Computed values

formula  symmetry  system  experiment  method  remark  result
RuNiCu₂(112̄0) slab  R3m, no. 160  slab thickness = 5.1 Å  -  r2SCAN  doubtful: the cells may be in different spin or electronic states, so their differences needn't come from the stated change  workfunction 4.38 eV
Au7Ag3  P-1  neutral Au vacancy (site 2 of 4), 30-atom cell  -  PBEsol  doubtful  electronic density of states near the Fermi level (within about 0.4 eV) 0.264 states/eV per atom
BaPt₂As₂(100) slab  I4/mmm, no. 139  slab thickness = 6.7 Å  -  r2SCAN  -  average distance from each atom to its closest neighbor 2.677 angstrom; slab thickness d between the centres of the outermost atoms 4.775 angstrom; shortest interatomic distance d_min 2.422 angstrom
V5Mo3  P4/mmm  (110) surface, 4.3 Å film  -  HSE06  -  electronic density of states near the Fermi level (within about 0.2 eV) 1.028 states/eV per atom
AuSn(001) slab  Pnma, no. 62  slab thickness = 11.1 Å  -  HSE06  -  workfunction 4.18 eV
CaAuIn₂(001) slab  Cmcm, no. 63  slab thickness = 11.3 Å  bulk CaAuIn2 (Cmcm): band gap 0 eV (metallic, no gap)  vdW-DF-cx  -  calculated energy band gap 0.00 eV
Al₃B₂P₄As(010) slab  Cm, no. 8  slab thickness = 3.6 Å  -  r2SCAN+D3(BJ)  -  surface energy 0.86 J m⁻²
MgV₄O₁₀  P1̄, no. 2  -  -  PBEsol+DMFT  -  largest persistent d-electron local moment in the paramagnet 0.952 Bohr magnetons; largest instantaneous d-shell magnetic moment 1.567 Bohr magnetons
Ti₃In  -  thin (001)-oriented layer, ~10 Å thick ({10-10} of the parent hexagonal lattice), outermost In replaced by Tl  -  MS1  -  calculated energy band gap 0.00 eV
Rb₂NiF₅  P4/mmm, no. 123  -  -  LDA  -  calculated highest occupied to lowest unoccupied eigenvalue gap 0.000 eV
BeTlBr₃(001) slab  C2/m, no. 12  slab thickness = 16.3 Å  -  HISS+SOC  -  ionization potential (IP) 7.63 eV
RbAlO2  I-42d  (110) surface, 4.0 Å film  -  PBEsol  -  ionization potential (IP) 4.54 eV
KPdH(100) slab  Cmcm, no. 63  slab thickness = 5.4 Å  -  LDA  -  calculated energy band gap 0.99 eV
YZr₁₁  P6/mmm, no. 191  V_Zr× (next to 2 Y and 10 Zr), supercell size: 36 atoms  -  r2SCAN  -  electronic density of states near the Fermi level (within about 0.4 eV) 1.206 states/eV per atom
Mg5Ta3N8  R-3m  neutral Ta vacancy, 32-atom cell  -  r2SCAN  -  electronic density of states near the Fermi level (within about 0.4 eV) 0.285 states/eV per atom
Eu₂CN₂Cl₂  C2/m, no. 12  -  -  HSE12  -  calculated energy band gap 3.66 eV
TiTaW₂(110) slab  F4̄3m, no. 216  slab thickness = 6.7 Å  -  N12  doubtful: it includes the strain energy of another functional's geometry  surface energy 2.90 J m⁻²
CdHg₂Te₃  Cc, no. 9  Tl_Cd, 1-in-6 replacement  -  r2SCAN  -  lattice parameter along the a axis 8.062 angstrom; b 14.01 angstrom; lattice constant c 8.088 angstrom; ⟨d⟩ from the doped site to its 4 NNs 2.999 angstrom; per-atom volume change ΔV/V_0 1.317 %
ordered Hg₀.₄Zn₀.₆Se₀.₆Te₀.₄(112̄0) slab  R3m, no. 160  slab thickness = 4.2 Å  -  r2SCAN  -  average distance from each atom to its closest neighbor 2.488 angstrom; slab thickness d between the centres of the outermost atoms 3.189 angstrom; shortest interatomic distance d_min 2.371 angstrom
CdHg₂S₂Se(010) slab  Cmc2₁, no. 36  slab thickness = 3.6 Å  -  HSE06  -  average distance from each atom to its closest neighbor 2.485 angstrom; slab thickness d between the centres of the outermost atoms 2.061 angstrom; shortest interatomic distance d_min 2.460 angstrom
TaSiTe  P4/nmm  Br substituting for Te, 1 in 8  -  r2SCAN+rVV10  -  lattice parameter along the a axis 3.503 angstrom; lattice constant c 10.17 angstrom; ⟨d⟩ from the doped site to its 4 NNs 2.855 angstrom; per-atom volume change ΔV/V_0 -0.569 %
La2CoPtO6  P21/c  -  -  PET-OMat-S (machine-learned potential)  -  lowest zone-center optical phonon frequency (negative if imaginary) 77.31 1/cm
Pt₃Au₂Cu₄(100) slab  C2/m, no. 12  slab thickness = 8.0 Å  -  HSE06  -  workfunction 4.75 eV
Cd₂OS(110) slab  I4̄2d, no. 122  slab thickness = 3.9 Å  -  r2SCAN  -  surface energy 0.47 J m⁻²